Calculated properties

## Ba1 O5 Ti2 (Pnma)
r2SCANh results
computed min. direct gap: 4.46 eV
computed energy gap including spin-orbit interaction: 4.26 eV
crystallographic density D$_{x}$: 4.75 g cm⁻³
energy relative to competing phases: 0 meV per atom
measured: Ba1 O5 Ti2 (C2): band gap = 3.4 eV (single crystal, optical absorption edge); Ba1 O5 Ti2 (monoclinic, C2): density = 5.2 g/cm³ (single crystal)

## P3 Tc1 (Pnma)
HSE results
computed min. direct gap: 0.94 eV

## Ga2 Se5 (C2/m)
HSE results
computed min. direct gap: 2.25 eV

## alpha-Zn$_{2}$V$_{2}$O$_{7}$
HSE results
computed min. direct gap: 4.15 eV

## Ag2 Ge1 Mg1 S4 (Pc)
HSE results
computed min. direct gap: 2.57 eV

## Bi2 O6 W1 (Aea2)
r²SCAN results
computed min. direct gap: 2.47 eV

## Cs1 Hf1 Na1 Te3 (C2/c)
HSE results
computed min. direct gap: 1.78 eV

## Y3In2Ga3O12 (Ia-3d)
HSE results
computed min. direct gap: 4.57 eV
crystallographic density D$_{x}$: 5.99 g cm⁻³
energy relative to competing phases: -9 meV per atom
measured: Y3In2Ga3O12 (Ia-3d): band gap = 4.96 eV (powder, Cr3+-doped phosphor host)

## Mg2HgTe3 (Cc)
HSE results
computed min. direct gap: 2.07 eV
computed energy gap including spin-orbit interaction: 1.79 eV

## Al1 F6 Na3 (P2$_{1}$/c)
HSE results
computed min. direct gap: 9.43 eV

## Ag1 Cu1 In2 S2 Te2 (C2)
HSE results
computed min. direct gap: 0.92 eV

## Ba1 O5 Sr4 (C2/m)
HSE results
computed min. direct gap: 4.44 eV
computed energy gap including spin-orbit interaction: 4.36 eV

## Cu1 In1 Mg2 S4 (I$\bar{4}$2m)
HSE results
computed min. direct gap: 2.41 eV
computed energy gap including spin-orbit interaction: 2.39 eV

## B4 Ho1 W1 (Pbam)
HSE results
remark: 4f levels left out
computed min. direct gap: 0.55 eV

## Ga4AsP3 (P-43m)
HSE results
computed min. direct gap: 1.95 eV
computed energy gap including spin-orbit interaction: 1.89 eV
crystallographic density D$_{x}$: 4.42 g cm⁻³
energy relative to competing phases: 8 meV per atom
measured: GaP0.75As0.25 (alloy, F-43m): band gap = 2.12 eV (300 K, indirect, single-crystal epitaxial film, optical measurement)

## BZT (Ba$_{3}$ZnTa$_{2}$O$_{9}$)
HSE results
computed min. direct gap: 5.21 eV
crystallographic density D$_{x}$: 7.93 g cm⁻³
energy relative to competing phases: -32 meV per atom
measured: density = 7.944 g/cm³ (perovskite, theoretical density from lattice constants)

## Mg4GeSi (R-3m)
HSE results
computed min. direct gap: 1.33 eV

## Hg1 P2 (P$\bar{3}$m1)
HSE results
computed min. direct gap: 0.53 eV

## Ag1 Cd1 Ga1 Te3 (I$\bar{4}$2d)
HSE results
computed min. direct gap: 1.15 eV

## Cl4 Mg1 Sr1 (I4$_{1}$/a)
HSE results
computed min. direct gap: 6.70 eV

## β-Ga2Se3 (Cc)
r²SCAN results
computed min. direct gap: 1.62 eV
measured: band gap = 1.98 eV (β, 300 K, electrical)

## Al2 Ge1 Te1 (I$\bar{4}$2d)
HSE06+D3 results
computed min. direct gap: 1.56 eV
computed energy gap including spin-orbit interaction: 1.40 eV
crystallographic density D$_{x}$: 4.10 g cm⁻³
energy relative to competing phases: 25 meV per atom

## Hf1 O5 Y2 (Cmcm)
HSE results
computed min. direct gap: 5.96 eV
computed energy gap including spin-orbit interaction: 5.82 eV
crystallographic density D$_{x}$: 5.87 g cm⁻³
energy relative to competing phases: 30 meV per atom

## stannite CuZn$_{2}$InS$_{4}$ (I$\bar{4}$2m)
HSE results
computed min. direct gap: 2.09 eV
computed energy gap including spin-orbit interaction: 2.08 eV